Simulation summary

Calculations on ordered Hf0.5Zr0.5O2 (Pc, monoclinic) (pressure: 12 GPa) with HSE06@PBE yield a calculated E_gap of 6.27 eV.
With HSE06@PBE, we obtain for 2H-AuAlO2 (P63/mmc) (+1% biaxial strain in the (0001) plane, other dimensions held) a calculated E_gap of 1.59 eV.
With HSE06@PBE, we obtain for Cd2MgS2Se (Imm2) a calculated E_gap of 2.49 eV.
Calculations on barium strontium hafnium oxide (BaSrHf2O6) (P4/mmm, tetragonal) (uniaxial [110] strain of +2.4%) with HSE06@PBE yield a calculated E_gap of 5.38 eV.
With PW91, we obtain for manganese iron indium oxide (MnFeIn4O8) (F-43m, cubic) (under biaxial strain of +2% in the (001) plane, other dimensions fixed) (remark: not the ground state) a calculated E_gap of 0.00 eV.
With r2SCAN, we obtain for rhombohedral PbZrO3 (R3m, rhombohedral) a calculated E_gap of 3.50 eV.
With GW (G0W0@PBE), we obtain for h-MgO (P63/mmc, hexagonal) (-0.8% equibiaxial strain in (11-20)) a calculated E_gap of 5.54 eV. Measurements on unstrained MgO (rock-salt, Fm-3m) find a band gap of 7.8 eV (approximate).
Calculations on InAl2As3 (I-4m2) with HSE06@PBE yield a calculated E_gap of 1.94 eV.
Calculations on ordered CdSe0.5S0.5 (P-4m2, tetragonal) (uniaxially strained by +2% along [100], zero transverse strain) with PBE yield a calculated E_gap of 0.76 eV.
Calculations on ordered Ge0.5Si0.5O2 (P21, monoclinic) (under biaxial strain of -3.6% in the (100) plane, other dimensions fixed) with rVV10 yield a calculated E_gap of 3.67 eV.
Calculations on tetragonal BaTiO3 (P4mm, tetragonal) (pressure: 8 GPa) with r²SCAN0 yield a calculated E_gap of 4.38 eV. Experimentally, BaTiO3 (P4mm) at ambient pressure has a band gap of 3.1 eV (bulk).
Calculations on CaZnO2 (P3m1) (-4.5% biaxial strain in the (11-20) plane) with GW (G0W0@PBEsol) yield a calculated E_gap of 3.06 eV.
With LDA (VWN), we obtain for MnFe (P4/mmm) (on the lattice of MnGa) a calculated E_gap of 0.00 eV.
With r2SCAN, we obtain for cesium thallium chloride (CsTlCl3) (Fm-3m, cubic) (uniaxial [110] strain of +1%) a calculated E_gap of 1.22 eV. Measurements on unstrained CsTlCl3 (perovskite) find an optical gap of 2.5 eV (approximate).
With HSE06@PBE, we obtain for ordered MoSe1.5Te0.5 (P3m1, trigonal) (uniaxial [11-20] strain of -1%) a calculated E_gap of 1.01 eV. In the lab, MoSe1.5Te0.5 (alloy, P63/mmc) shows an optical gap of 1.42 eV (1 layer, photoluminescence peak).
With rev-vdW-DF2, we obtain for ordered W0.5Mo0.5O3 (P21/m, monoclinic) (under biaxial strain of +2% in the (001) plane, other dimensions fixed) a calculated E_gap of 1.45 eV.
Calculations on rocksalt GeTe with HSE06 (remark: doubtful: the step to a band edge, which was taken from another method's bands, may not hold here) yield a calculated E_gap of 0.32 eV. When GeTe (amorphous) is measured, the optical gap is 0.52 eV (298 K, photon energy where absorption coefficient is 100 cm-1).
With rSCAN, we obtain for ordered PtGe0.25Si0.75 (Pm, monoclinic) a calculated E_gap of 0.00 eV.
With r2SCAN, we obtain for cadmium mercury zinc telluride (Cd2Hg3ZnTe6) (P3m1, trigonal) (ordered, space group P3m1, 20% unlike pairs) (remark: doubtful: the gap is so narrow that the bands may be crossed or inverted) a calculated E_gap of 0.08 eV.
With PBEsol, we obtain for a nanosheet of GeSb2SeTe3 (uniaxial ΔL/L_0 = +1.2% along the in-plane direction orthogonal to a shortest lattice vector) a calculated E_gap of 0.59 eV.
With HSE06@PBE, we obtain for a nanosheet of WMo3SSe7 (+1% in-plane biaxial strain) a calculated E_gap of 1.90 eV.
Calculations on ordered Hf0.125Ti0.875Si (Fmmm, orthorhombic) with PBEsol yield a calculated E_gap of 0.00 eV.
With GW (G0W0@PBE), we obtain for RbKCl2 (P4/mmm) (-2.4% uniaxial strain along [001]) a calculated E_gap of 7.35 eV.
With PBE0@PBE, we obtain for tetragonal BaO2 (I4/mmm) a calculated E_gap of 4.75 eV.
Calculations on Rb4KNaAu2O2 (P4/mmm) (-3% biaxial strain in the (001) plane) with HSE03 (remark: doubtful: the step to a band edge, which was taken from another method's bands, may not hold here) yield a calculated E_gap of 0.99 eV.
Calculations on ordered AlAs0.75Sb0.25 (Pmm2, orthorhombic) (under biaxial strain of -2.4% in the (100) plane, other dimensions fixed) with PBEsol0 yield a calculated E_gap of 2.23 eV.
With PBE, we obtain for PtCu2Al3 intermetallic (P4/mmm, tetragonal) a calculated E_gap of 0.00 eV.
Calculations on Mg5AgAuZn5 intermetallic (Pm, monoclinic) (under biaxial strain of -1.5% in the (010) plane, other dimensions fixed) with PBE yield a calculated E_gap of 0.00 eV.
Calculations on ruthenium selenide (RuSe2) (P63/mmc, hexagonal) with LDA yield a calculated E_gap of 0.00 eV. As measured, RuSe2 (Pa-3) has a band gap of 0.9 eV.
With PBEsol+SOC, we obtain for AuSn2 intermetallic (Fm-3m, cubic) a calculated E_gap of 0.00 eV. As measured, AuSn2 (Pbca) has a band gap of 0 eV (a metal, no gap).
With WC, we obtain for ordered Hf0.25Zr0.75N (R-3m, rhombohedral) a calculated E_gap of 0.00 eV.
With HSE06@PBE, we obtain for In4Te2SeS (Cm, monoclinic) (-0.75% equibiaxial strain in (100)) a calculated E_gap of 0.79 eV.